DFT results

In experiments on Ni (Fm-3m) at ambient pressure, the volume is 10.94 Å³/atom (293 K, diffraction). According to AM05, hcp Ni [P6₃/mmc, No. 194] (at 4.5 GPa) has a volume per atom of 10.2 Å³ per atom.

According to MACE-MPA-0 (machine-learned potential), PbTiO2S [Pmm2] (at 6 GPa) (remark: doubtful: it relaxed to a cell whose proportions differ from the given one's by over 8%) has a volume per atom of 15.6 Å³ per atom.

As measured, unstrained CrO3 (Ama2) has a volume of 14.71 Å³/atom (diffraction). At the PBE+D3(BJ) level, orthorhombic chromium oxide (CrO₃) [Ama2, No. 40] (ε_[001] = +1.5%, uniaxial) shows a volume per atom of 14.7 Å³ per atom.

At the GGA-PBEsol level, tetragonal copper indium gallium selenide (Cu₃In₂GaSe₆) [P4̄m2, No. 115] ((001) in-plane biaxial strain of +1%) shows a volume per atom of 23.4 Å³ per atom.

At the GGA-PBE level, monoclinic W₂CoAsP₂ [C2/m, No. 12] shows a volume per atom of 14.6 Å³ per atom.

According to PET-OMat-S (machine-learned potential), Ti2Mo2C3 [R3m] (-1% biaxial strain in the (0001) plane) has a volume per atom of 11.3 Å³ per atom.

At the GGA-PBE level, Ni3In3Sb2 [Pmm2] shows a volume per atom of 21.2 Å³ per atom.

According to WC, tetragonal cesium strontium arsenide (Cs₅Sr₂As₃) [I4/mmm, No. 139] ((100) in-plane biaxial strain of -0.75%) has a volume per atom of 39.0 Å³ per atom.

At the DFT-LDA level, monoclinic sodium lanthanum zirconium oxide (NaLaZr₂O₆) [Cm, No. 8] shows a volume per atom of 13.5 Å³ per atom.

At the GFN1-xTB (tight binding) level, Ge5C3 [P-43m] (-1% uniaxial strain along [001]) shows a volume per atom of 15.3 Å³ per atom.

At the GGA-PBE level, LiNiP [Pnma] shows a volume per atom of 12.5 Å³ per atom.

According to DFT-LDA, ZrWSn2Se4S4 [C2/m] (+0.75% biaxial strain in the (100) plane) has a volume per atom of 23.8 Å³ per atom.

According to GGA-PBE, CsCl-type CsBr [Pm-3m] has a volume per atom of 42.2 Å³ per atom.

At the revPBE+D3(BJ) level, Ca4NSbBr2 [I-4m2] shows a volume per atom of 25.8 Å³ per atom.

When ZrPtGe (Pnma) is measured, the volume is 16.91 Å³/atom (295 K, diffraction). At the r²SCAN level, cubic zirconium platinum germanide (ZrPtGe) [F4̄3m, No. 216] shows a volume per atom of 19.5 Å³ per atom.

Experimentally, Li3As (P63/mmc) has a volume of 16.27 Å³/atom (diffraction). At the GGA-PBE level, cubic lithium arsenide (Li₃As) [Fm3̄m, No. 225] shows a volume per atom of 14.4 Å³ per atom.

At the PET-OMat-S (machine-learned potential) level, Hg2BiCl [R3m] (at 1 GPa) shows a volume per atom of 36.9 Å³ per atom.

At the MEAM (force field) level, orthorhombic CSi₇ [Amm2, No. 38] shows a volume per atom of 17.7 Å³ per atom.

At the PET-MAD-S 1.6 (machine-learned potential) level, tetragonal Pt-Ni-Sn compound Pt₃Ni₃Sn₂ [P4̄m2, No. 115] shows a volume per atom of 14.6 Å³ per atom.

According to rigid-ion Morse (force field), trigonal ordered Sn₀.₂₅Ge₀.₂₅Si₀.₅O₂ [P3, No. 143] ((0001) in-plane biaxial strain of +0.8%) has a volume per atom of 20.2 Å³ per atom.

At the r2SCAN+rVV10 level, trigonal ordered WS₀.₇₅Se₁.₂₅ [P3m1, No. 156] (ε_[0001] = +0.75%, uniaxial) shows a volume per atom of 19.9 Å³ per atom.

At the DFT-LDA level, rhombohedral ordered Sn₀.₅Ge₀.₅S₀.₂₅Se₀.₇₅ [R3̄m, No. 166] ((0001) in-plane biaxial strain of +2.4%) shows a volume per atom of 23.2 Å³ per atom.

As measured, unstrained Ga3PO7 (R3m) has a volume of 10.98 Å³/atom (293 K, diffraction). At the GGA-PBE level, Ga3PO7 [R3m] (+2% biaxial strain in the (0001) plane) shows a volume per atom of 11.8 Å³ per atom.

According to r2SCAN+D3(BJ), Al3InSb4 [P-43m] has a volume per atom of 30.4 Å³ per atom.

At the r²SCAN level, rhombohedral HfVCSi [R3m, No. 160] shows a volume per atom of 13.6 Å³ per atom.

At the GGA-PBEsol level, trigonal ordered Cd₀.₅Hg₀.₅Te [P3m1, No. 156] shows a volume per atom of 34.2 Å³ per atom.

At the r²SCAN level, orthorhombic iridium molybdenum oxide (IrMoO₅) [Amm2, No. 38] ((001) in-plane biaxial strain of +1.2%) shows a volume per atom of 13.3 Å³ per atom.

At the GGA-PBE level, orthorhombic Pt-Cd-Al compound Pt₃Cd₃Al₂ [Pmm2, No. 25] shows a volume per atom of 18.4 Å³ per atom.

When unstrained SiO2 (Fd-3m) is measured, the volume is 15.04 Å³/atom (diffraction). At the BKS (force field) level, ideal beta-cristobalite SiO₂ ((110) in-plane biaxial strain of +2%) shows a volume per atom of 17.3 Å³ per atom.

At the MACE-MPA-0 (machine-learned potential) level, rhombohedral lead mercury selenide (PbHg₆Se₇) [R3m, No. 160] shows a volume per atom of 32.4 Å³ per atom.

According to AM05, tetragonal hafnium titanium nitride (Hf₅TiN₆) [P4/mmm, No. 123] (ε_[100] = +1%, uniaxial) has a volume per atom of 11.2 Å³ per atom.

At the PET-OMat-S (machine-learned potential) level, rhombohedral hafnium chromium carbide (HfCr₄C₅) [R3̄m, No. 166] shows a volume per atom of 9.2 Å³ per atom.